* Ni5Pd7 (space group C2/m): r²SCAN average volume per atom 13 Å^3/atom
* titanium iridium oxide Ti2Ir3O10 (space group #65), (100)-oriented surface, slab: large: the study of adsorption in BEEF-vdW (on RPBE's structures) BEEF-vdW error estimate for E_ads(O) 0.10 eV, σ(E_ads) of OOH from the BEEF-vdW ensemble 0.40 eV, BEEF-vdW error estimate for the adsorption energy of O relative to that of OOH 0.33 eV
* TiCoGa5 (space group P4/mmm), (100) surface, no spin: r²SCAN surface energy γ 1.1 J m-2
* millerite (nickel(II) sulfide) (space group #160), (11-20)-oriented surface: r²SCAN surface energy γ 0.7 J m-2
* palladium aluminum silicide Pd5AlSi (space group #123): r²SCAN magnetization M 0.0 μB per atom
* perovskite thallium manganese fluoride, ion: F, by: vacancy, directions: 1: r²SCAN+U (on a learned potential's structures, which DFT didn't relax again where its forces were small, with any size correction from that potential's own relaxations) F vacancy migration barrier along the lowest-energy path 0.43 eV
* Be2Si2As3P (space group #5): HSE06 computed E_gap 1.6 eV
* Pu2C3-type yttrium sesquicarbide: r²SCAN+rVV10 magnetization M 0.0 μB per atom
* magnesium mercury oxide MgHgO2 (space group #166): HSE06 ΔH_f -1.5 eV per atom
* magnesium cadmium tin telluride Mg18Cd5SnTe24 (space group #3): HSEsol magnetization M 0.0 μB per atom
* MgUHf22O24N16 (space group #6): r²SCANh ρ 8.93 g cm⁻³, signed distance to the hull of all other phases (positive above) 51 meV per atom
* Ca13Pb2Ti15Tc2O48 (space group #1), (010)-oriented surface: r²SCAN (remark: may be polar) surface energy γ 1.1 J m-2
* Tl2Ti5O11 (space group C2/m): r²SCAN+U+rVV10 ΔH_f -2.9 eV per atom
* LiCu2TaS4 (space group P-42m): r²SCAN+rVV10 average volume per atom 22 Å^3/atom
* Cd5(SH)S4Cl (space group Pmn21), (010) surface, against: Si: HSE06, as a correction to r²SCAN+rVV10 IP_HSE06 8.13 eV, E_vac − E_C (HSE06) 5.71 eV
* CuO2 (space group Pnnm): r²SCAN+rVV10 compression modulus 185 GPa
* Sc2SbSe (space group #62): r²SCAN compression modulus 76 GPa
* CrVO4-type vanadium(III) phosphate, (010)-oriented surface: r²SCAN surface energy γ 0.9 J m-2
* Ba4O(O2)3 (space group #12): HSE06 computed lowest direct bandgap 3.93 eV, ρ 5.61 g cm⁻³, signed distance to the hull of all other phases (positive above) -4 meV per atom
* Pd2PtSb3 (space group P6322): r²SCAN ΔH_f -0.4 eV per atom
* rubidium gadolinium zinc selenide RbGdZnSe3 (space group #63): an estimate of Ce³⁺'s light (r²SCAN+U ΔSCF and a learned potential's force constants) estimated Stokes shift of the Ce³⁺ emission 0.18 eV, predicted full width at half maximum of each of the two Ce³⁺ emission sub-bands at room temperature 164 meV
* KCu2PSe4 (space group #198): r²SCAN+rVV10 ΔH_f -0.4 eV per atom
* KSbO2 (space group #15): derived from HSE06, and from the study of doping limits (r²SCAN, against HSE06's band edges) energy difference between the n-type and p-type doping limits 2.47 eV
* CaYAgHgO4 (space group #10): r²SCAN magnetization M 0.0 μB per atom
* zinc beryllium selenide ZnBeSe2 (space group #26): HSE06 computed lowest direct bandgap 3.52 eV, computed band gap with SOC 3.42 eV
* LiSr2SbTe (space group P63/mmc): r²SCAN+rVV10 ρ 4.55 g cm⁻³, signed distance to the hull of all other phases (positive above) 9 meV per atom, atomization energy per atom 3.65 eV per atom
* Tl3AgI4 (space group Pmmn): r²SCAN+rVV10 ρ 6.96 g cm⁻³, signed distance to the hull of all other phases (positive above) 26 meV per atom, atomization energy per atom 2.60 eV per atom
* Zn16Sn16O47S (space group P1): r²SCANh average volume per atom 11 Å^3/atom
* magnesium beryllium selenide MgBeSe2 (space group #33): HSE06 computed E_gap 4.1 eV
* MnFe3Pd5 (space group C2): r²SCAN (remark: the magnetic order is undecided) maximum on-site magnetic moment 4.07 Bohr magnetons, magnetization 0.55 T, magnitude of the spin polarisation of the Fermi-level density of states 47 %, ferromagnetic stabilization energy relative to the lowest competing magnetic order 0.0 meV per magnetic atom
* sodium aluminum antimonide Na3Al3Sb4 (space group #220): r²SCAN+rVV10 ΔH_f -0.3 eV per atom
* Pt3AuPb4 (space group P-3m1): r²SCAN ρ 14.39 g cm⁻³, signed distance to the hull of all other phases (positive above) 9 meV per atom, atomization energy per atom 4.21 eV per atom, density of states at the Fermi level 0.45 per eV per atom